DFT results

Crystal & Symmetry & Case & Method & Remark & Result & observed \\
\hline
Ti$_{3}$CAsN & No. 164 & - & r2SCAN+SOC & - & D(E) averaged from about 0.4 eV below to about 0.4 eV above E$_{F}$ 0.360 states/eV per atom & - \\
Cu3Sn & Pm-3m & - & r2SCAN & - & calculated electronic band gap 0.00 eV & Cu3Sn (Cmcm): band gap 0 eV (metallic, no gap) \\
Pd$_{8}$CdTe$_{6}$ & No. 1 & widely separated impurity pair & MS-B86bl & - & D(E) averaged from about 0.4 eV below to about 0.4 eV above E$_{F}$ 0.484 states/eV per atom & - \\
MgCaSi$_{2}$P$_{4}$ (100) surface & No. 82 & 15.8 Å thin film & HSE06 & - & conduction band minimum below the vacuum level 4.42 eV & - \\
Hg$_{3}$CdSn$_{4}$Se$_{8}$ & No. 160 & - & LDA & doubtful: it includes the strain energy of another functional's geometry & mixing enthalpy with respect to R3m SnHgSe$_{2}$ and R3m SnCdSe$_{2}$ -0.194 meV/atom & - \\
Hg$_{2}$CdMgS$_{4}$ & No. 121 & - & PBEsol & - & mean atomic volume 24.5 Å³/atom & - \\
La2Ni2GeSi & P4mm & neutral Ni vacancy, 24-atom cell & MVS & - & D(E) averaged from about 0.4 eV below to about 0.4 eV above E$_{F}$ 0.822 states/eV per atom & - \\
PtIrBaO$_{6}$ & No. 149 & - & PBEsol & doubtful & elastic stiffness c44 31.19 GPa; ν$_{H}$ 0.347; polycrystalline longitudinal sound velocity 4.207 km s⁻¹; polycrystalline shear wave velocity 2.038 km s⁻¹; Debye temperature (elastic) 276.8 K & - \\
CdMgSeTe & No. 160 & - & OFR2 & - & hole conductivity effective mass (directional harmonic mean) 0.298 m_e & - \\
Nb$_{2}$Hf$_{2}$C$_{3}$ (001) surface & No. 12 & 5.3 Å thin film & HSE06 & - & D(E) averaged from about 0.2 eV below to about 0.2 eV above E$_{F}$ 0.457 states/eV per atom & - \\
NiK$_{3}$O$_{2}$ & No. 92 & neutral K vacancy (4-fold site), calculated in a cell of 24 atoms & PBEsol & - & total magnetic moment per cell 5 Bohr magnetons; maximum spin magnetic moment on a single atom 0.894 Bohr magnetons & - \\
La2Zn3InAl4 & P-4m2 & neutral In-on-La antisite, 30-atom cell & PBEsol & - & D(E) averaged from about 0.4 eV below to about 0.4 eV above E$_{F}$ 0.323 states/eV per atom & - \\
TiCs$_{2}$F$_{4}$Cl$_{2}$ (010) surface & No. 12 & 13.7 Å thin film & r2SCAN & - & conduction band minimum below the vacuum level 3.82 eV & - \\
AlCuRu$_{4}$Mo$_{2}$ & No. 166 & neutral Ru vacancy (8-fold site), calculated in a cell of 32 atoms & HSE12 & - & D(E) averaged from about 0.4 eV below to about 0.4 eV above E$_{F}$ 0.228 states/eV per atom & - \\
RuIr7 & Fm-3m & - & optB86b-vdW & - & D(E) averaged from about 0.4 eV below to about 0.4 eV above E$_{F}$ 0.962 states/eV per atom & - \\
RuCr$_{2}$V$_{3}$ & No. 123 & - & GAM & doubtful: it includes the strain energy of another functional's geometry & enthalpy of formation -0.14 eV/atom & - \\
W$_{6}$Ta (001) surface & No. 139 & 11.1 Å thin film & HSE06 & doubtful: it includes the strain energy of another functional's geometry & surface energy γ 4.93 J m-2 & - \\
Y5Ge3C & P63/mcm & As substituting for Ge, 1 in 12 & r2SCAN+SOC & - & D(E) averaged from about 0.4 eV below to about 0.4 eV above E$_{F}$ 0.452 states/eV per atom & - \\
wurtz-stannite MnCu$_{2}$SiSe$_{4}$ & - & Bi replacing Si, 1 out of 4 & LDA & doubtful: it includes the strain energy of another functional's geometry & substitution energy E$_{sub}$ 1.23 eV & - \\
Ga$_{7}$InTeSe$_{7}$ & No. 1 & neutral Ga vacancy (site 3 of 7), relative to the pure elements, supercell of 32 atoms & r2SCAN+D3(BJ) & doubtful: it includes the strain energy of another functional's geometry & defect formation energy 2.66 eV & - \\
Pd$_{4}$La$_{2}$Sb$_{3}$As & No. 115 & neutral Sb on the Pd site (site 3 of 3), calculated in a cell of 30 atoms & r2SCAN+SOC & - & D(E) averaged from about 0.4 eV below to about 0.4 eV above E$_{F}$ 0.422 states/eV per atom & - \\
GaAg$_{2}$CaS$_{4}$ & No. 121 & - & r2SCAN & - & enthalpy of formation -0.92 eV/atom & - \\
Al$_{3}$Sc$_{2}$La (110) surface & No. 123 & 4.9 Å thin film & HSE06 & - & D(E) averaged from about 0.2 eV below to about 0.2 eV above E$_{F}$ 0.520 states/eV per atom & - \\
Mo$_{2}$V$_{12}$SiGe & No. 202 & - & PBEsol+DMFT & - & maximum dynamically screened moment of a d shell in the paramagnetic state 0.173 Bohr magnetons; maximum equal-time d-shell moment 1.875 Bohr magnetons; effective mass enhancement 1.244 & - \\